Computed values

DFT (PBEsol) predicts that RuW$_{3}$NbC$_{5}$ in P3m1 has a mean atomic volume of 10.3 Å3/atom.
DFT (LDA) gives YLaRb$_{2}$O$_{4}$ in P2/m a mean atomic volume of 17.4 Å3/atom.
HISS+SOC predicts that MgHg4STe4 in I-4m2 (at 4.5 GPa) has a mean atomic volume of 29.7 Å3/atom.
DFT (PBEsol) predicts that Sr$_{4}$Te$_{3}$ in R-3m (+1% [11-20] uniaxial strain) has a mean atomic volume of 39.7 Å3/atom.
When RuB2 (Pmmn) is measured, the volume is 8.97 Å³/atom (diffraction). DFT (PBEsol) predicts that ReB2-type RuB$_{2}$ has a mean atomic volume of 8.8 Å3/atom.
hybrid DFT (HSE06) predicts that VTa$_{2}$N$_{3}$ in P6$_{3}$/mmc has a mean atomic volume of 9.9 Å3/atom.
SevenNet-0 (machine-learned potential) predicts that GaZnNi in Pmmm has a mean atomic volume of 15.2 Å3/atom.
PET-MAD-S 1.6 (machine-learned potential) predicts that Al$_{2}$TeSe$_{4}$ in I4/m ((001) plane strained biaxially by +2%) has a mean atomic volume of 27.9 Å3/atom.
PET-OMAD-S (machine-learned potential) predicts that GaCuHf in Immm has a mean atomic volume of 15.8 Å3/atom.
DFT (r2SCAN) gives GaGd$_{3}$O in Pm-3m (-3.6% [001] uniaxial strain) (remark: not the ground state) a mean atomic volume of 21.3 Å3/atom.
SevenNet-0 (machine-learned potential) gives Sn$_{4}$NiCu in P4/mmm a mean atomic volume of 22.0 Å3/atom.
When GeO2 (P42/mnm) is measured, the volume is 9.26 Å³/atom (diffraction). DFT (LDA) gives GeO$_{2}$ in Fddd a mean atomic volume of 10.2 Å3/atom.
rSCAN gives ZnPtSr$_{2}$ in P4/mmm a mean atomic volume of 26.8 Å3/atom.
DFT (PBEsol) gives ordered MgYCuAs$_{1.5}$P$_{0.5}$ in Cm a mean atomic volume of 19.6 Å3/atom.
DFT (LDA) gives Na$_{2}$KP in Immm a mean atomic volume of 21.6 Å3/atom.
PET-OMat-S (machine-learned potential) predicts that Ti$_{5}$Rh$_{4}$Cu in P4/mmm has a mean atomic volume of 14.9 Å3/atom.
SevenNet-l3i5 (machine-learned potential) predicts that Hg$_{2}$CdTe$_{3}$ in Cmc2$_{1}$ has a mean atomic volume of 36.9 Å3/atom.
As measured, AlAs (F-43m) has a volume of 22.67 Å³/atom (diffraction). GAM gives AlAs in Pa-3 a mean atomic volume of 22.3 Å3/atom.
DFT (r2SCAN) predicts that BaSrO4 in Cmmm has a mean atomic volume of 15.4 Å3/atom.
DFT (r2SCAN) gives AuVTi$_{2}$ in P4$_{2}$/mmc a mean atomic volume of 15.6 Å3/atom.
DFT (PBEsol) predicts that Ni3Sn-type AlLa$_{3}$ has a mean atomic volume of 29.1 Å3/atom.
MACE-MPA-0 (machine-learned potential) gives Be2CdZnS4 in P3m1 a mean atomic volume of 18.6 Å3/atom.
DFT (r2SCAN) predicts that RuPt4 in I4/m has a mean atomic volume of 14.9 Å3/atom.
DFT (r2SCAN) predicts that Al$_{2}$PN in P-4m2 has a mean atomic volume of 14.8 Å3/atom.
hybrid DFT (HSE06) gives HgPb$_{4}$S$_{3}$Se$_{2}$ in I4mm a mean atomic volume of 26.8 Å3/atom.
mBEEF gives SnBaTe$_{2}$ in R-3m a mean atomic volume of 38.4 Å3/atom.
DFT (r2SCAN) predicts that SnCuPtMg in F-43m has a mean atomic volume of 16.4 Å3/atom.
DFT (LDA) gives HgBe3S2Se2 in Pmm2 (+1.6% biaxial strain in the (001) plane) a mean atomic volume of 17.8 Å3/atom.
hybrid DFT (HSE06) predicts that CrAsSiO in P4/nmm has a mean atomic volume of 19.3 Å3/atom.
PET-MAD-S 1.6+D3(BJ) (machine-learned potential) gives CuKCl$_{2}$ in I-42d (remark: doubtful: it relaxed to a cell whose proportions differ from the given one's by over 8%) a mean atomic volume of 23.0 Å3/atom.
DFT (PBEsol) predicts that Co$_{2}$ZrP$_{2}$ in P-3m1 (+1% [11-20] uniaxial strain) has a mean atomic volume of 13.7 Å3/atom.
MACE-MPA-0+D3(BJ) (machine-learned potential) predicts that Sb4Te4SeS in P2/m has a mean atomic volume of 29.5 Å3/atom.